* NbZrN2 [P-6m2], S substituting for N, 1 in 18: r2SCAN ΔE_sub 2.69 eV
* tetragonal hafnium orthosilicate (HfSiO4) [P-421m]: r2SCAN volume per atom 10.0 A^3/atom; vs experimental value: HfSiO4 (I41/amd): volume 10.73 Å³/atom (diffraction)
* B1 sodium fluoride, cadmium substituting for sodium, 1 of 16 replaced: vdW-DF2 (remark: doubtful: a missing or small moment may come from starting with too little spin, or none) total magnetization of the cell 0.000 Bohr magnetons, maximum atom-resolved spin moment 0.000 Bohr magnetons
* zirconium monosulfide (ZrS), slab cut parallel to the (10-10) plane, about 12 Å thick, with selenium in place of the outermost sulfur: r2SCAN WF 3.87 eV